cotunnite (PbCl2), +1.5% isotropic strain within the (010) plane by DFT (PBE) (remark: doubtful) -> hole effective mass m_h* harmonically averaged over directions 2.939 m0
B2NP (No. 160), +1.5% isotropic strain within the (0001) plane by LDA (VWN) -> computed energy band gap 0.48 eV
Ta3SbS10 (No. 99) by DFT (r2SCAN) -> electronic density of states near the Fermi level (within about 0.4 eV) 0.265 states/eV per atom
Ti2Pt3Se10 (P-3m1) by GFN1-xTB (tight binding) -> electronic density of states near the Fermi level (within about 0.4 eV) 0.830 states/eV per atom
Ba2MgTe3 (No. 174) by DFT (PBEsol) -> crystallographic density D_x 3.784 g/cm³, ⟨d_NN⟩ 2.932 angstrom, a 8.398 angstrom, unit-cell edge length c 4.898 angstrom, average Mg-site bond length (3 nearest neighbors) 2.706 angstrom
YIn4N5 (No. 71) by PET-OMAD-S (machine-learned potential) (remark: without LO-TO splitting) -> highest-frequency Γ mode without LO–TO splitting 545 1/cm
TaNbCN (No. 156), +0.5% isotropic strain within the (0001) plane by DFT (PBE) -> ε_⊥ (normal to the (0001) plane) -0.258 %
Al2PSb (No. 160), +3.6% [1-100]/[11-20] shear strain by DFT (PBE) -> energy relative to the unstrained structure 3.929 meV/atom, shearing stress (τ) 1.383 GPa
LuYGa2O6 (P4/mmm) by DFT (PBE) -> crystallographic density D_x 7.467 g/cm³, ⟨d_NN⟩ 2.064 angstrom, a 5.396 angstrom, unit-cell edge length c 3.814 angstrom, average Ga-site bond length (6 nearest neighbors) 1.907 angstrom
Ge15Si (No. 6) by PBE0 -> computed energy band gap 1.31 eV
SnGeO4 (P2/c), -2% biaxial strain in the (001) plane by WC -> computed min. direct gap 1.215 eV
wurtzite CdTe by HSE06@PBE -> computed energy band gap 1.29 eV [measured: CdTe (wurtzite, P63mc): band gap = 1.53 eV (nanostructure, micro-photoluminescence)]
WMoS2Se2 (No. 187), under uniaxial strain of +0.75% in the [1-100] direction by PBE+D3(BJ) -> computed energy band gap 0.82 eV [measured: WMoS2Se2 (alloy, P63/mmc): optical gap = 1.74 eV (nanostructure, UV-Vis absorbance)]
TiCoAl2 (P4/mmm) by PW91 -> electronic density of states near the Fermi level (within about 0.2 eV) 0.784 states/eV per atom, mean carrier speed at the Fermi energy 3.113 10⁵ m/s
beta-PdZn (No. 123), under uniaxial strain of +1% in the [100] direction by MACE-MPA-0 (machine-learned potential) (remark: without LO-TO splitting) -> highest-frequency Γ mode without LO–TO splitting 174 1/cm
Zr3Al3C5 (No. 194), -3% isotropic strain within the (10-10) plane by PET-OMat-S (machine-learned potential) -> volume per atom 11.8 Å^3/atom
LuRuB (No. 189), -1% isotropic strain within the (0001) plane by PET-OMAD-S (machine-learned potential) -> energy relative to the unstrained structure 2.167 meV/atom, mean in-plane stress σ_∥ (positive = tensile) -2.514 GPa
SiO2 (No. 33), under uniaxial strain of +3.6% in the [010] direction by HSE06@PBE -> computed energy band gap 7.40 eV [measured: unstrained SiO2 (phase not stated): band gap = 9.0 eV (300 K)]
Pb2HfSnO6 (No. 99) by HSE06@PBE -> computed energy band gap 3.53 eV
MgCdHg2Te4 (Pmm2), -0.75% uniaxial strain along [001] by PET-MAD-S 1.6+D3(BJ) (machine-learned potential) -> volume per atom 34.3 Å^3/atom
BaSrHf2O6 (P4/mmm), -1.5% biaxial strain in the (001) plane by PET-OMAD-S (machine-learned potential) -> volume per atom 13.7 Å^3/atom
AgCoF4 (No. 198) by PBE+U -> computed E_g sampled on the k-grid (possibly larger than the full-zone gap, set to 0 when less than 0.1 eV) 0.58 eV
Nb3Au (Pm-3n), -2% uniaxial strain along [111] by DFT (r2SCAN) -> energy relative to the unstrained structure 2.654 meV/atom, uniaxial tensile stress (negative in compression) -2.555 GPa
HfVO4 (Cmmm), at 8 GPa by PBE+U -> total magnetic moment per atom 0.17 μB/atom